LiAlSi3As4 (Pmc21) by r²SCAN+rVV10 => mass per unit volume 3.49 g cm⁻³, decomposition energy (negative if stable) 53 meV atom⁻¹, cohesion energy 3.84 eV/atom
intermetallic YAgGa<sub>6</sub> (#123) by r2SCAN => mass per unit volume 6.68 g cm⁻³, decomposition energy (negative if stable) 56 meV atom⁻¹, cohesion energy 3.25 eV/atom, DOS at the Fermi level 0.17 per eV per atom
B2 Cs2 O9 Re1 Sc1 (#20) by r2SCAN => atomic volume 18.3 Å³ per atom
Ni3MnO6 (P-1) by r²SCANh => maximum atomic magnetic moment μ<sub>max</sub> 2.49 μ_B, saturation magnetisation μ_0M_s 0.13 T, energy by which FM order is favored over the best competing order -57 meV per magnetic atom
Ba<sub>9</sub>Mn<sub>7</sub>O<sub>21</sub> (barium manganese oxide) (#167) by r2SCAN => ΔE<sub>f</sub> -2.64 eV/atom
Rb2 S2 Te1 (#36) by r²SCAN+rVV10 => bulk modulus B 20 GPa
Ge1 Pt1 S1 (#29) by TASK => theoretical E<sub>g</sub>^dir − E<sub>g</sub> (TASK) 0.56 eV
Cs<sub>8</sub>AlO<sub>4</sub> (cesium aluminum oxide) (#72), (100) surface plane by r2SCAN => surface energy per unit area 0.08 J/m^2
intermetallic Ta<sub>2</sub>VRe<sub>2</sub>(105) surface (#123) by r2SCAN => surface energy per unit area 3.28 J/m^2
Al1 As1 Ge1 (#44) by PBEsol => n<sub>∞</sub> (PBEsol) 3.73, lowest phonon energy at the wavevector connecting the VBM and CBM 6.7 meV
alpha-dilithium oxide by DD-r²SCANH => theoretical E<sub>gap</sub> 8.82 eV [measured: band gap = 8.0 eV]
AgZnAuSiTe4 (I-4) by r²SCAN+rVV10 => bulk modulus B 54 GPa
B6 Cr1 Mo2 P12 (#189), temperature: 300 by Boltzmann equation in PET-MAD, on a structure that the potential relaxed and DFT didn't => relative weight of the four-phonon channel in the scattering of phonons that carry heat, from MLIP-based Boltzmann transport at 300 K 3.5 %, phonon mean free path at 50% cumulative lattice thermal conductivity at 300 K (BTE, machine-learning potential) 150.6 nm, κ<sub>L</sub> along a at 300 K (MLIP, BTE) 82.22 W/m-K, MLIP-based phonon thermal conductivity in the b direction at 300 K from Boltzmann transport theory 82.22 W/m-K, lattice thermal conductivity along [001] at 300 K obtained by solving the BTE with MLIP force constants 39.10 W/m-K
Y<sub>3</sub>GaTe<sub>6</sub> (yttrium gallium telluride) (#36), (110) surface plane by r2SCAN => surface energy per unit area 0.39 J/m^2
Al<sub>2</sub>B<sub>5</sub> (aluminum boride) (#12) by r2SCAN => mass per unit volume 2.88 g cm⁻³, decomposition energy (negative if stable) 30 meV atom⁻¹, cohesion energy 5.48 eV/atom, DOS at the Fermi level 0.14 per eV per atom
Ga2 Se2 Si3 (#164) by r²SCAN+rVV10 => mass per unit volume 3.99 g cm⁻³, decomposition energy (negative if stable) 4 meV atom⁻¹, cohesion energy 4.09 eV/atom